First-principles data

hexagonal close-packed Ag(0001) surface, t_film = 9.5 Å
functional: DFT-PBEsol
density of states within about 0.2 eV of the Fermi energy: 0.307 states/eV per atom

In2Si2O7 (space group C2/m), neutral O vacancy (site 1 of 3), 33-atom cell
functional: DFT-PBE
average outward relaxation of the first-neighbor shell around the defect: 0.058 Å
maximum host-atom displacement: 0.596 Å

WMoS4 (space group P-6m2), neutral W-on-Mo antisite, 24-atom cell
functional: PBE+D3(BJ)
average outward relaxation of the first-neighbor shell around the defect: 0.001 Å
maximum host-atom displacement: 0.005 Å

CdI2-type GeI2 (space group P-3m1), sheet, 2 layers
functional: DFT-PBE
E_vac − E_VBM: 5.83 eV

CaPbB4C4 (space group I422)
functional: BLYP
computed widest DOS gap near the Fermi level EF: 0.439 eV
computed E_LUMO − E_HOMO: 0.439 eV

Mg2CdO3 (space group Immm), F_O defect (site 1 of 2), 6.67% F-doped
functional: DFT-PBE
computed widest DOS gap near the Fermi level EF: 1.383 eV
computed E_LUMO − E_HOMO: 0.000 eV

PbGeCSi(11-20) surface (space group P3m1), t_film = 5.7 Å
functional: optB88-vdW
density of states within about 0.2 eV of the Fermi energy: 0.399 states/eV per atom

Ni2GeSi (space group Pmn21), (100) surface, 6.8 Å film
functional: AM05
work function Φ: 4.38 eV

La3Sc (space group Imm2)
functional: DFT (r2SCAN)
remark: doubtful: it includes the strain energy of another functional's geometry
formation energy: 0.08 eV/atom

Rh2Al9, slab cut parallel to the (001) plane, approx. thickness 9 Å, Pt instead of the outermost Al
functional: DFT (LDA)
work function Φ: 4.72 eV

Sn3Ge9Si4 (space group P3m1)
functional: GFN1-xTB (tight binding)
elastic tensor component C44: 22.69 GPa

stannite Cu2HgGeS4, Al_Hg defect, +1.5% (001) epitaxial strain, dopant fraction 1/4
functional: DFT (r2SCAN)
substitution energy E_sub: -1.19 eV

InAl2P3 (space group P3m1)
functional: DFT-PBEsol
a: 3.963 Å
c-axis length: 9.717 Å
crystal density: 3.288 g/cm3
average nearest-neighbour interatomic distance: 2.391 Å
minimum atomic pair distance r_min: 2.354 Å

vacancy-ordered double perovskite Cs2PbCl6(1 1 0) surface, t_film = 15.3 Å
functional: PW91
remark: doubtful: it includes the strain energy of another functional's geometry
surface energy: 0.07 J m⁻²

Al4P3As (space group P-4m2), neutral P vacancy (site 2 of 2), under +1.5% of biaxial strain in the (001) plane, 32-atom cell
functional: DFT-PBE
remark: doubtful
M_tot per cell: 0.997 μB

ScSbSTe2 (space group R3m)
functional: optB88-vdW
formation energy: -0.89 eV/atom

LiO (space group P-62m), V_Li⁰ defect (site 1 of 2), Li-rich case, periodic cell with 36 atoms
functional: DFT (r2SCAN)
remark: doubtful: it includes the strain energy of another functional's geometry
defect formation enthalpy ΔHf: 3.75 eV

HInO2 (space group Pmn21), P_O defect (4-fold site), 1 in every 16 substituted
functional: DFT (r2SCAN)
computed widest DOS gap near the Fermi level EF: 1.022 eV
computed E_LUMO − E_HOMO: 1.022 eV
experimental value: HInO2 (Pmn21): optical gap = 3.7 eV (at an unstated temperature, by diffuse reflectance, on a powder)

CsRbCl2 (space group P4/mmm), Te_Cl defect, 1 in every 16 substituted
functional: DFT-PBEsol
M_tot per cell: 0.995 μB

HfZrO4(0 0 1) surface (space group P-421m), t_film = 12.9 Å
functional: HSE06@PBE
computed smallest direct gap: 5.544 eV

Ti3Co2NiSiGe2 (space group Pm)
functional: SevenNet-0 (machine-learned potential)
mean atomic volume: 13.6 Å³/atom

A-type Sc2O3
functional: DFT (r2SCAN)
formation energy: -3.75 eV/atom
experimental value: Sc2O3 (cubic, Ia-3): formation enthalpy = -1908.3 kJ/mol (298 K)

Hf4ZrSe10 (space group C2/m)
functional: r2SCAN+D3(BJ)
remark: doubtful
harmonic mean of the directional hole effective masses: 0.551 m_0

YbMg2Sb2(0001) surface (space group P-3m1), t_film = 14.8 Å
functional: MACE-MPA-0+D3(BJ) (machine-learned potential)
surface energy: 0.82 J m⁻²

Bi3SbSe6, V_Bi⁰ defect (site 2 of 3) in a sheet, supercell of 20 atoms
functional: PBE+D3(BJ)
remark: doubtful
work function Φ: 6.03 eV

SnGe (space group C2/m), Si substituting for Ge, under +4.5% of biaxial strain in the (010) plane, 5.56% Si
functional: DFT-PBEsol
density of states within about 0.4 eV of the Fermi energy: 0.462 states/eV per atom

AlNbO4(0 1 0) surface (space group Pbcn), t_film = 11.3 Å
functional: DFT-PBEsol
computed band gap: 2.75 eV

Sn2Sc2Te5 (space group Cm)
functional: DFT-PBE
crystal density: 5.530 g/cm3
average nearest-neighbour interatomic distance: 2.938 Å
a: 13.53 Å
lattice parameter b: 6.157 Å
c-axis length: 9.617 Å
angle between the a and c axes of the conventional cell: 133.6 °

FeSi-type CoSi, Mn_Co defect, 1 in every 16 substituted
functional: DFT-PBEsol
substitution energy E_sub: 0.66 eV

WSeTe (space group Pm), W_i⁰ defect, 24-atom supercell, referenced to the pure elements
functional: DFT (LDA)
remark: doubtful: it includes the strain energy of another functional's geometry
defect formation enthalpy ΔHf: 4.40 eV

WMoSe4 (space group Pmma), nanosheet, N = 2 layers
functional: HSEsol
electron affinity χ: 3.82 eV

CdSnAs2(11-20) surface (space group R-3m), t_film = 6.0 Å
functional: optB88-vdW
density of states within about 0.2 eV of the Fermi energy: 0.806 states/eV per atom